CoSnTe (P21/c, No. 14), constrained to the RhSnTe lattice by vdW-DF-C09 (remark: doubtful: the gap is so narrow that the bands may be crossed or inverted) → theoretical bandgap energy 0.02 eV
TaNbAs2 (Imm2), +2.4% biaxial strain in the (001) plane by DFT-LDA → frequency of the lowest Γ-point optical mode (negative values denote imaginary frequencies) 130.1 cm^-1
HfZr3SnO10 (R3m, No. 160) by MACE-MPA-0 (machine-learned potential) → enthalpy of formation -3.12 eV atom⁻¹
InGeO3 (P-31m, No. 162) by DFT (PBEsol) → V/N 14.6 Å³/atom
Mo4AlGeC2 (P-6m2, No. 187), -2.4% isotropic strain within the (10-10) plane by optB88-vdW → N(E) within ~0.2 eV of EF 0.558 states/eV per atom
C4H12Br6O4Ta2 (P-1), -4.5% biaxial strain in the (001) plane by SevenNet-l3i5+D3(BJ) (machine-learned potential) (remark: doubtful: it relaxed to a cell whose proportions differ from the given one's by over 8%) → energy relative to the unstrained structure 6.611 meV atom⁻¹, mean in-plane stress (negative in compression) -1.793 GPa
Nb (Pm-3n, No. 223) by DFT (PBEsol) → V/N 18.0 Å³/atom; vs observed: Nb (Im-3m): volume = 17.98 Å³/atom (diffraction)
Pb3CdSnS5 (R3m) by DFT (PBEsol) (remark: doubtful: the gap is so narrow that the bands may be inverted) → conduction-band effective mass 0.14 m_0
Li2SnO3 (Cmc21, No. 36) by rigid-ion Morse (force field) → V/N 11.9 Å³/atom
Ti4CoNi3Si4 (Pm, No. 6), uniaxially strained by -1.5% along [010] by r2SCAN meta-GGA → theoretical bandgap energy 0.00 eV
CaTe (Pm-3m) by SevenNet-l3i5 (machine-learned potential) → enthalpy of formation -1.39 eV atom⁻¹; vs observed: CaTe (B1, Fm-3m): formation enthalpy = -263.6 kJ/mol (298.15 K)
HgTa2O6 (P42/mnm, No. 136), -1.5% isotropic strain within the (001) plane by SevenNet-l3i5 (machine-learned potential) → V/N 13.0 Å³/atom
Rb2HgSe2 (C2/m, No. 12), constrained to the Cs2HgSe2 lattice by HSE06 hybrid DFT → conduction-band effective mass 0.35 m_0
CrFe3S6 (R-3) by DFT (PBEsol) → N(E) within ~0.2 eV of EF 0.839 states/eV per atom, spin polarisation in the vicinity of the Fermi level 20.16 %, maximum local spin moment 1.519 μB
PbBiTe3 (P-31m), on the lattice of GeBiTe3 by r2SCAN+D3(BJ) → N(E) within ~0.2 eV of EF 0.156 states/eV per atom
Y2S2Se (C2, No. 5) by DFT (PBEsol) → enthalpy of formation -2.04 eV atom⁻¹